Computed values

DFT (PBEsol) predicts that IrCuGe2 in Pnnm has a volume per atom of 15.6 Å^3/atom. PBE+U predicts that Mg4Cr2O7 in Cmce has an E$_{form}$ of -2.55 eV per atom. DFT (PBE) predicts that BaCaZr2O6 in P4/mmm has a calculated lowest direct bandgap of 3.546 eV. In experiments on S2Ta (Fmm2), the volume is 35.06 Å³/atom (diffraction). MACE-MPA-0 (machine-learned potential) predicts that S$_2$Ta in Pnnm has a volume per atom of 20.0 Å^3/atom. r2SCAN meta-GGA predicts that AsGaInN in P3m1 (+0.5% biaxial strain parallel to (11$\bar{2}$0)) has a volume per atom of 19.1 Å^3/atom. DFT-LDA predicts that Ge4SSeTe2 in Pm (-3% biaxial strain in the (001) plane, other dimensions held) has a strain energy E$_s$ of 16.88 meV/atom and a direction-averaged in-plane stress σ$_{ip}$ (positive for tension) of -3.899 GPa. In the lab, OSr (Fm-3m) shows a highest zone-centre phonon of 227 cm⁻¹ (infrared dielectric response). DFT (PBE) gives NaCl-type OSr (remark: without LO-TO splitting) a highest-frequency Γ mode without LO–TO splitting of 192 cm⁻¹. DFT-LDA gives sinoite (N$_2$OSi$_2$) (under uniaxial strain of -1% in the [100] direction) a strain energy E$_s$ of 1.072 meV/atom and a uniaxial tensile stress (negative in compression) of -2.712 GPa. PBE+D3(BJ) predicts that S$_3$TeVW in P3m1 has an E$_{form}$ of -0.71 eV per atom. DFT (PBEsol) predicts that C$_2$HfZr in Fd$\bar{3}$m has a volume per atom of 12.5 Å^3/atom. DFT (PBEsol) gives CuP$_3$Pb$_4$ in P$\bar{6}$m2 (under an applied pressure of 1 GPa) a unit-cell edge length a of 4.833 Å, a c of 9.779 Å, a theoretical density of 8.271 g cm⁻³, an average nearest-neighbor distance of 2.666 Å and a mean first-shell distance at the Pb site of 3.045 Å. GLLB-SC predicts that Ga4Al2P3Sb3 in P-4m2 (-2.4% uniaxial strain along [110]) has an orientationally averaged effective hole mass (harmonic average) of 0.144 m_0. DFT (PBEsol) gives MgO$_2$Zn in P3m1 (under an applied pressure of 2.5 GPa) (remark: without LO-TO splitting) a highest-frequency Γ mode without LO–TO splitting of 553 cm⁻¹. Experimentally, unstrained C (diamond II, Fd-3m) has a band gap of 5.47 eV. PBEsol0 predicts that cubic diamond (C) (+2.4% biaxial strain parallel to (001)) has a calculated VBM–CBM gap of 5.10 eV. DFT (PBE) predicts that InAlNSb in R3m has a volume per atom of 22.3 Å^3/atom. DFT (PBE) predicts that N$_3$Nb$_2$Ti in P$\bar{3}$m1 has a volume per atom of 10.4 Å^3/atom. DFT (PBEsol) predicts that AgAlCu$_2$ in R3m (under an applied pressure of 1.5 GPa) has a calculated VBM–CBM gap of 0.00 eV. Experimentally, CdTe (F-43m) has an electron mass of 0.11 m_e (density-of-states). DFT (PBE) predicts that wurtzite CdTe has a m$_e$* of 0.06 m_0. SevenNet-l3i5+D3(BJ) (machine-learned potential) predicts that BaCaHf$_2$O$_6$ in P4/mmm has a bulk modulus of 167 GPa. revPBE+D3 gives SnGeSi4O12 in C2 (-2% biaxial strain in the (001) plane) a m$_e$* of 0.68 m_0. r2SCAN meta-GGA predicts that Hf4CN3 in Cmmm has a volume per atom of 11.7 Å^3/atom. MEAM (force field) predicts that Co$_4$MnNi$_3$ in P$\bar{4}$m2 (+2% axial strain along [001] at fixed cross-section) has a strain energy E$_s$ of 3.521 meV/atom and a uniaxial tensile stress (negative in compression) of 4.983 GPa. PET-MAD-S 1.6 (machine-learned potential) predicts that In2AsSb in P-4m2 has a Voigt–Reuss–Hill shear modulus of 21.92 GPa, a Young's modulus E in the Hill approximation of 57.20 GPa, an elastic constant C$_{11}$ of 82.88 GPa, an elastic constant C$_{12}$ of 23.67 GPa, an elastic constant C$_{13}$ of 39.60 GPa and an elastic constant C$_{33}$ of 67.86 GPa. DFT (PBE) gives AlAs$_2$In$_2$Sb in Imm2 (under uniaxial strain of +1.2% in the [001] direction) a strain energy E$_s$ of 0.641 meV/atom and a uniaxial tensile stress (negative in compression) of 0.581 GPa.